Within mBEEF, Sc5Sb4O in Immm is found to have a density of states within about 0.2 eV of the Fermi level of 0.327 states/eV per atom.

K$_2$GeI$_6$ in No. 87 was studied in PBEsol+D3, where its lowest optical phonon at the zone centre (negative if imaginary) equals 26.81 cm⁻¹.

Within r2SCAN meta-GGA, Cu$_2$Ag$_2$Co in No. 139 is found to have a longitudinal speed of sound in a polycrystal of 4.366 km/s, a transverse speed of sound in a polycrystal of 2.051 km/s and an elastic Debye temperature of 286.4 K.

Within WC, NiIn$_2$Co$_5$ in No. 160 is found to have a spin polarisation near the Fermi level of -63.27 % and a largest spin moment on one atom of 1.848 μB.

Within HSE06 hybrid DFT, Pb$_2$Ge$_3$C in No. 156 (in the unit cell of Sn$_2$Ge$_3$C) is found to have a calculated band gap of 0.00 eV.

Within TM, NbTa$_5$C$_2$As$_2$ in No. 38 (remark: doubtful) is found to have a density of states within about 0.2 eV of the Fermi level of 0.482 states/eV per atom.

tetragonal perovskite potassium manganese trifluoride in No. 140 (+1.5% uniaxial deformation along [001]) was studied in r2SCAN meta-GGA (remark: not the ground state), where its largest spin moment on one atom equals 4.250 μB. Experimentally, KMnF3 (Pnma) has an ordered moment of 4.8 μB (for Mn, give or take 0.2, at 10 K, by neutron diffraction, on a powder).

Within EAM (force field), Al$_2$CuNi$_3$ in No. 156 (+2.4% biaxial strain parallel to (11-20), zero out-of-plane strain) (remark: doubtful: it relaxed to a cell whose proportions differ from the given one's by over 8%) is found to have an energy relative to the unstrained cell of 7.325 meV/atom and a mean in-plane stress, positive in tension of 3.794 GPa.

Within r2SCAN meta-GGA, CuRuW in No. 107 (under biaxial strain of +1% in the (110) plane) is found to have a density of states within about 0.2 eV of the Fermi level of 0.905 states/eV per atom, a mean Fermi velocity of 2.176 10⁵ m/s, an energy relative to the unstrained cell of 4.286 meV/atom and a mean in-plane stress, positive in tension of 5.111 GPa.

Ti5Ge3Se in P63/mcm was studied in DFT-LDA (remark: doubtful: it includes the strain energy of another functional's geometry), where its energy of formation equals -0.82 eV per atom.

ordered Sn$_{0.625}$Ge$_{0.375}$O in No. 107 (in the unit cell of Pb$_5$Ge$_3$O$_8$) was studied in mBJ, where its onset of strong absorption (10 per μm) equals 3.010 eV, its reflectance at 589 nm equals 20.52 %, its refractive index at 589 nm equals 2.656, its extinction coefficient at 589 nm equals 0.008, its refractive index at 193 nm equals 1.379 and its extinction coefficient at 193 nm equals 1.292.

Within MACE-MPA-0 (machine-learned potential), Ru$_3$Ta in No. 139 (in the unit cell of TaAl$_3$) is found to have an elastic constant C44 of 105.9 GPa, a Poisson's ratio (Hill average) of 0.341, a longitudinal speed of sound in a polycrystal of 4.920 km/s, a transverse speed of sound in a polycrystal of 2.416 km/s and an elastic Debye temperature of 325.4 K.

C9H6FNO3Se in P-1 was studied in rVV10, where its shear modulus (Hill average) equals 4.79 GPa, its Young's modulus (Hill average) equals 13.03 GPa and its Poisson's ratio (Hill average) equals 0.360.

Within HSE06 hybrid DFT, InB$_3$P$_3$As in No. 8 (under biaxial strain of -0.5% in the (001) plane) (remark: doubtful) is found to have a calculated smallest direct gap of 0.823 eV.

ordered Si$_{0.5}$Sn$_{0.5}$ in No. 164 was studied in PBE0 (remark: doubtful), where its calculated band gap equals 1.53 eV.

Within WC, bcc indium is found to have a calculated band gap of 0.00 eV. Experimentally, In (I4/mmm) has a band gap of 0 eV (a metal, no gap).

MgZrO$_3$ (magnesium zirconate) in No. 99 (in the unit cell of MgTiO$_3$) was studied in DFT (PBEsol) (remark: doubtful), where its hole mass (harmonic mean over directions) equals 1.308 m_e.

rhombohedral S in R-3 was studied in r²SCAN+D3(BJ), where its volume equals 23.1 Å³ per atom. In the lab, it shows a volume of 23.56 Å³/atom (183 K, diffraction).

Within DFT (PBEsol), Sn$_4$Ir$_3$ in No. 12 (-3.6% uniaxial deformation along [100]) is found to have a lattice constant a of 12.03 Å, a lattice constant b of 4.237 Å, a lattice constant c of 5.575 Å, a density of 12.75 g/cm³, a mean distance to the nearest neighbour of 2.650 Å and a shortest distance from Sn to its first shell of neighbours of 2.596 Å.

Within PET-OMat-S (machine-learned potential), InGa$_2$Ag$_3$SeS$_5$ in No. 1 is found to have a bulk modulus of 55 GPa.

Sn$_2$Cu$_2$U in No. 129 was studied in DFT (PBEsol), where its net moment equals 0.52 μB per atom.

alpha-CF4 in C2/c (at 4 GPa) was studied in HSE06+D3, where its lattice constant a equals 7.953 Å, its lattice constant b equals 3.931 Å, its lattice constant c equals 7.643 Å, its density equals 2.787 g/cm³, its mean distance to the nearest neighbour equals 1.322 Å and its shortest distance from F to its first shell of neighbours equals 1.322 Å. In experiments on CF4 (C2/c), a = 8.435, b = 4.32, c = 8.48 Å (diffraction, on the paper's own axes).

Within rMS-RPBEl, SnAu in No. 11 is found to have a volume of 21.7 Å³ per atom. In experiments on SnAu (P63/mmc), the volume is 22.35 Å³/atom (diffraction).

SnCu$_7$ in No. 225 was studied in r2SCAN meta-GGA, where its density of states within about 0.2 eV of the Fermi level equals 0.280 states/eV per atom, its shear modulus (Hill average) equals 42.65 GPa, its Young's modulus (Hill average) equals 116.3 GPa, its elastic constant C11 equals 168.0 GPa, its elastic constant C12 equals 129.8 GPa and its elastic constant C44 equals 72.39 GPa.